Simulation summary

Within MACE-MPA-0 (machine-learned potential), HfTi6C2N5 (R3m) is found to have a polycrystalline shear modulus in the Voigt-Reuss-Hill approximation of 174.9 GPa, a modulus of elasticity (Hill average) of 430.9 GPa, an elastic stiffness constant C$_{11}$ of 489.5 GPa, an elastic stiffness constant C$_{12}$ of 136.8 GPa, an elastic stiffness constant C$_{13}$ of 169.9 GPa and an elastic stiffness constant C$_{33}$ of 476.0 GPa. ZrCo2 (Fd-3m) (+0.5% biaxial strain in the (001) plane) was studied in EAM (force field), where its energy relative to the unstrained structure equals 0.448 meV per atom and its mean in-plane normal stress in the tension-positive convention equals 1.027 GPa. monoclinic La$_{3}$YO$_{6}$ (Cm) ((001) biaxial strain, ε = -1%) was studied in DFT (PBEsol), where its conduction-band effective mass equals 1.22 m0. An ultrathin sheet of Bi$_{2}$Se$_{3}$ was studied in rSCAN, where its EA equals 5.1 eV. Within GW (G0W0 from PBE), cubic ordered Sc$_{0.75}$Al$_{0.25}$N (Pm$\bar{3}$m) is found to have a computed bandgap of 1.3 eV. Within DFT (PBE), B2 CsCl ((110) biaxial strain, ε = -0.75%) is found to have a density of 3.791 g/cm^3, an average nearest-neighbor distance ⟨d$_{NN}$⟩ of 3.615 Å, a shortest Cl–neighbor distance in the first coordination shell of 3.615 Å, a longest Cl–X distance (X = first-shell neighbor) of 3.648 Å and an ε$_{⊥}$ (normal to the (110) plane) of 0.612 %. Experimentally, unstrained CsCl (Pm-3m) has a density of 4 g/cm³. hexagonal Zn$_{2}$InAlO$_{5}$ (P6$_{3}$/mmc) ((0001) biaxial strain, ε = +1%) was studied in r2SCAN meta-GGA, where its volume per atom equals 11 Å3/atom. Within DFT (PBEsol), hexagonal PdIrGe (P6$_{3}$/mmc) (under 4 GPa) is found to have a computed bandgap of 0.0 eV. wurtzite GaN was studied in DFT-LDA, where its lowest optical phonon frequency at Γ (imaginary shown as negative) equals 136.3 cm⁻¹. tetragonal CdZn$_{2}$S$_{3}$ (I$\bar{4}$m2) ((001) biaxial strain, ε = +2%) was studied in DFT (PBE), where its volume per atom equals 22 Å3/atom. 8H-ZnS (+1.5% [0001] uniaxial strain) was studied in DFT (PBE), where its average Poisson strain equals -0.339 %. geikielite (MgTiO3) (R-3) (-1% biaxial strain in the (0001) plane) was studied in PET-OMAD-S (machine-learned potential), where its volume per atom equals 10 Å3/atom. In experiments on unstrained MgTiO3 (R-3), the volume is 10.25 Å³/atom (diffraction). tetragonal ordered Hf$_{0.5}$Ti$_{0.5}$O$_{2}$ (I$\bar{4}$m2) (+3% [001] uniaxial strain) was studied in DFT (PBEsol), where its average Poisson strain equals -0.923 %. Within r2SCAN0, zinc blende TiC (F$\bar{4}$3m) is found to have a computed direct band gap of 1.975 eV. Within PET-OMat-S (machine-learned potential), tetragonal InGa$_{2}$P$_{2}$Sb (I$\bar{4}$m2) is found to have a bulk modulus K of 56 GPa. rhombohedral ordered Mg$_{3}$Sb$_{1.5}$As$_{0.5}$ (R$\bar{3}$m) was studied in r2SCAN meta-GGA, where its computed direct band gap equals 0.644 eV.